Simulation summary

With r2SCAN+D3(BJ), we obtain for VTa$_3$Se$_{10}$ (space group Pm) a volume of 31.1 Å³/atom.
With PBEsol, we obtain for the (101) surface of Ti4NbGe3 (space group I4/mcm) (4.5 Å film) a DOS within ~0.2 eV of E$_F$ of 1.185 states/eV per atom.
With r2SCAN, we obtain for the CuNiRhTa (100) surface (space group I-4m2) (slab thickness = 7.6 Å) a work function Φ of 4.62 eV.
Calculations on the ordered Hf$_{2.5}$Zr$_{0.5}$Co$_2$ (110) surface (space group P4/mmm) (slab thickness = 6.7 Å) with PBEsol yield a work function Φ of 3.94 eV.
With r2SCAN+D3(BJ), we obtain for Gd substituting for Nb in 2H-NbS2 (space group P63/mmc) (1 in 8) a DOS within ~0.4 eV of E$_F$ of 0.416 states/eV per atom, a spin polarization P close to the Fermi level of 14.93 % and a highest spin magnetic moment among all atomic sites of 6.775 μB.
Calculations on the neutral V_{O} defect (next to 1 Hf) in CoHfO8Sr4 (space group Cmmm, no. 65) (28 atoms/cell) with PBEsol (remark: doubtful: the cell isn't fully relaxed) yield a DOS within ~0.4 eV of E$_F$ of 0.151 states/eV per atom, a total spin magnetic moment of the cell of 0.000 μB and a highest spin magnetic moment among all atomic sites of 0.000 μB.
Calculations on the Al$_2$Cu$_3$Pt$_2$ (11-20) surface (space group R3m) (slab thickness = 6.9 Å) with HSE06 yield a calculated bandgap of 0.00 eV.
With r2SCAN, we obtain for a (100) slab of CuBaGe$_3$ (~9 Å thick, indexed on the ordered crystal's axes, outermost Cu replaced by Au) a work function Φ of 3.66 eV.
Calculations on ordered Cd$_{0.75}$Zn$_{0.25}$Se (space group Pmm2) with HSE06 yield a calculated largest eigenvalue gap in the neighborhood of the Fermi level of 1.597 eV and a calculated HOMO-LUMO gap of 1.597 eV.
Calculations on the InAu$_2$ (101) surface (space group I4/mcm) (slab thickness = 9.1 Å) with r2SCAN+D3(BJ)-ATM yield a work function Φ of 4.57 eV.
With PET-OMat-S (machine-learned potential), we obtain for the SnSi$_6$C (010) surface (space group Cm) (slab thickness = 7.3 Å) an E$_{surf}$ of 0.98 J/m^2.
Calculations on Pt$_3$RhSc$_3$ (space group R-3) with PBEsol yield a formation energy of -1.10 eV per atom.
Calculations on GaIn$_6$As$_7$ (space group R3m) with HSE06 yield a formation energy of -0.36 eV per atom.
Calculations on Bi$_2$Te$_2$Se (space group Cm) with SevenNet-0+D3(BJ) (machine-learned potential) yield a formation energy of -0.30 eV per atom. Experimentally, Bi2Te2Se (R-3m) has a formation enthalpy of -0.2106 eV/atom (powder, 298 K, EMF of concentration cells).
With optB86b-vdW, we obtain for V$_3$Ba$_2$O$_9$ (space group P2$_1$) (remark: doubtful: it includes the strain energy of another functional's geometry) a formation energy of -2.92 eV per atom.
With r2SCAN+SOC, we obtain for Au incorporated on the Ir sublattice (Au$_{\mathrm{Ir}}$) (site 1 of 3) in NiIr$_4$La$_2$Ge$_3$ (space group P-4m2) (site fraction 1/12) a DOS within ~0.4 eV of E$_F$ of 0.656 states/eV per atom.
With HSE06, we obtain for ZnPtSc (space group P-62m) a second-order elastic constant C$_{33}$ of 125.8 GPa, a second-order elastic constant C$_{44}$ of 30.91 GPa, a Poisson's ratio (Hill) of 0.410, a longitudinal sound velocity v$_l$ (polycrystalline) of 3.991 km s⁻¹, a transverse sound velocity v$_t$ of the polycrystalline aggregate of 1.558 km s⁻¹ and a θ$_D$ from elastic constants of 202.5 K.
With r2SCAN+SOC, we obtain for a neutral vacant Ge site (Vac$_{\mathrm{Ge}}$) (next to 4 Si) in ordered Si$_{0.5}$Ge$_{0.5}$ (space group R3) (32-site supercell, μ_Si at the Si-rich limit) (remark: doubtful: it includes the strain energy of another functional's geometry) an E$_{form}$ of 2.15 eV.
Calculations on a (010) slab of Pb$_2$CaTe$_3$ (about 10 Å thick, with zinc in place of the outermost calcium) with PBEsol yield an average nearest-neighbor distance of 3.024 Å, a thickness t measured between outermost atomic centres of 6.367 Å and a nearest-neighbor distance between a substituted site and the rest of the film of 2.752 Å.
Calculations on Ag incorporated on the Cu sublattice (Ag$_{\mathrm{Cu}}$) in stannite-type CdCu$_2$GeTe$_4$ (site fraction 1/8) with GW (G0W0 from r2SCAN) yield a calculated largest eigenvalue gap in the neighborhood of the Fermi level of 0.278 eV and a calculated HOMO-LUMO gap of 0.264 eV.
Calculations on the neutral H interstitial (H$_{\mathrm{i}}$) in InZnCu$_{14}$ (space group P4/mmm) (supercell of 32 atoms) with HSE06 yield a DOS within ~0.4 eV of E$_F$ of 0.210 states/eV per atom.
With HISS, we obtain for the GaPdY$_2$ (110) surface (space group P4/mmm) (slab thickness = 9.9 Å) (remark: doubtful) a DOS within ~0.2 eV of E$_F$ of 0.464 states/eV per atom.
With HISS+SOC, we obtain for a neutral vacant C site (Vac$_{\mathrm{C}}$) (site 4 of 5) in WNbSi$_3$C$_5$ (space group P3m1) (supercell of 40 atoms) a DOS within ~0.4 eV of E$_F$ of 0.176 states/eV per atom.
Calculations on W substituting for Ga in beta-GaSe (space group P63/mmc) (1 in 16) with rVV10 yield an energy of substitution of 3.69 eV.
Calculations on Sb incorporated on the Te sublattice (Sb$_{\mathrm{Te}}$) in CdCu$_2$SiS$_2$Te$_2$ (space group Fmm2) (site fraction 1/8) with r2SCAN yield an a of 8.087 Å, a lattice parameter b of 8.293 Å, a cell length c of 11.12 Å, an average distance from the dopant site to its 4 nearest neighbors of 2.573 Å and a relative change in mean atomic volume of 0.036 %.
Calculations on double perovskite CaHe$_2$ZrF$_6$ with r2SCAN+D3(BJ)-ATM (remark: doubtful) yield a harmonic average of the effective mass of holes over crystal directions of 4.600 m_e.
Calculations on the ZnPt$_5$Co$_4$ (110) surface (space group P4/mmm) (slab thickness = 3.8 Å) with r2SCAN+rVV10 yield a DOS within ~0.2 eV of E$_F$ of 0.786 states/eV per atom, a spin polarization P close to the Fermi level of -62.78 % and a highest spin magnetic moment among all atomic sites of 2.282 μB.
Calculations on Ag$_4$Mg$_2$Sr (space group I4/mmm) with PBEsol yield a Hill shear modulus of 23.96 GPa, a polycrystalline Young's modulus (Hill) of 63.48 GPa, a second-order elastic constant C$_{11}$ of 102.8 GPa, a second-order elastic constant C$_{12}$ of 54.03 GPa, a second-order elastic constant C$_{13}$ of 31.17 GPa and a second-order elastic constant C$_{33}$ of 106.4 GPa.
With PET-OMat-S (machine-learned potential), we obtain for AlCuPt (space group F-43m) a B$_0$ of 131 GPa.
Calculations on the Ir$_5$Ta (100) surface (space group Cmmm) (slab thickness = 3.9 Å) with PBEsol yield an E$_{surf}$ of 3.44 J/m^2.
Calculations on Ge incorporated on the Sn sublattice (Ge$_{\mathrm{Sn}}$) (4-fold site) in Sn$_2$Ir$_2$Ba (space group Cmme) (site fraction 1/12) with vdW-DF-cx (remark: doubtful: it includes the strain energy of another functional's geometry) yield an energy of substitution of -0.07 eV.
With MS0, we obtain for Sb substituting for Ge (site 2 of 3) in Sr2Pd3InGe4 (space group C222) (1 in 12) (remark: doubtful: it includes the strain energy of another functional's geometry) an energy of substitution of -0.04 eV.